Computed values

MS2 predicts that Mg3GeN in Pm-3m, no. 221 has a V/N of 15.2 Å3/atom.
EAM (force field) gives L12 Cu3Pt a V/N of 11.8 Å3/atom.
PET-OMat-S (machine-learned potential) gives CsKRb2Mg4Bi4 in I4mm, no. 107 a V/N of 37.4 Å3/atom.
SOGGA11 predicts that Ag2ZnSn in I-4m2, no. 119 has a V/N of 19.8 Å3/atom.
BEEF-vdW predicts that Co2NiIn3 in P4/mmm, no. 123 has a V/N of 15.7 Å3/atom.
r2SCAN predicts that HfTa2 in P6/mmm, no. 191 has a V/N of 19.7 Å3/atom.
OFR2 predicts that TaIrRhZn in I-4m2, no. 119 (+1.5% uniaxial strain along [001]) has a V/N of 14.6 Å3/atom.
r²SCAN+D3(BJ)-ATM gives BaY2O4 in Fd-3m, no. 227 a V/N of 17.5 Å3/atom.
PBEsol predicts that SrCaCl4 in P4/mmm, no. 123 has a V/N of 25.9 Å3/atom.
MS2 predicts that ScLaCuGa in F-43m has a V/N of 21.7 Å3/atom.
CAM-B3LYP predicts that MgSnSe2 in P-3m1, no. 164 has a V/N of 24.7 Å3/atom.
PET-MAD-S 1.6 (machine-learned potential) gives BaAg2TiF8 in P2/m, no. 10 (-0.75% biaxial strain in the (100) plane) a V/N of 15.7 Å3/atom.
TM predicts that Ta3VW2C3 in P3m1 has a V/N of 12.8 Å3/atom.
LDA gives Tl2Ga2S3Te in P3m1, no. 156 (at 0.5 GPa) a V/N of 25.0 Å3/atom.
PET-OMat-S+D3(BJ) (machine-learned potential) gives SbNS2Cl6 in Immm, no. 71 a V/N of 25.4 Å3/atom. Experimentally, it has a volume of 26.22 Å³/atom (diffraction).
rev-vdW-DF2 gives N in P6_3/mmc, no. 194 (+1.5% uniaxial strain along [11-20]) (remark: doubtful: two programs disagree under rev-vdW-DF2) a V/N of 22.1 Å3/atom.
MACE-MPA-0 (machine-learned potential) predicts that Nb2Ni3 in Immm, no. 71 has a V/N of 13.8 Å3/atom.
PET-OMat-S (machine-learned potential) predicts that MgPb2Se3 in P-3m1, no. 164 (+1.2% biaxial strain in the (0001) plane) has a V/N of 27.2 Å3/atom.
r²SCAN+SOC predicts that Sc4SnO2Se in P-6m2, no. 187 has a V/N of 16.0 Å3/atom.
r2SCAN predicts that Pb4SnTe5 in I4/mmm, no. 139 has a V/N of 34.4 Å3/atom.
r2SCAN predicts that LiIn5 in P4/mmm, no. 123 has a V/N of 24.1 Å3/atom.
LDA gives MgYNi2Si2 in P-3m1 a V/N of 14.9 Å3/atom.
PBEsol+D3(BJ) predicts that MgCd2Zn3O6 in P3m1, no. 156 has a V/N of 12.9 Å3/atom.
HSE06+D3 gives N3Cl in Cmc2_1, no. 36 (at 2 GPa) a V/N of 15.7 Å3/atom.
HSE06 predicts that TiV5 in P-3m1, no. 164 has a V/N of 13.7 Å3/atom.
rVV10 gives 1T-NbTe2 in P-3m1 a V/N of 27.9 Å3/atom. In experiments on NbTe2 (C2/m), the volume is 26.20 Å³/atom (diffraction).
r2SCAN predicts that H-phase Ti2AlN has a V/N of 13.1 Å3/atom.
PET-MAD-S 1.6 (machine-learned potential) gives Mg2ZnP2 in P3m1, no. 156 a V/N of 18.3 Å3/atom.
PBEsol gives Zn3S2Se in P3m1, no. 156 (+1.5% biaxial strain in the (0001) plane) a V/N of 20.7 Å3/atom.
PBE0 gives LiNaAl2S4 in I-4, no. 82 a V/N of 21.4 Å3/atom.
MACE-MPA-0 (machine-learned potential) gives K2AuBr4 in P4/mmm, no. 123 a V/N of 36.9 Å3/atom.
EAM (force field) predicts that Zr4NiCu in P4/mmm, no. 123 has a V/N of 18.2 Å3/atom.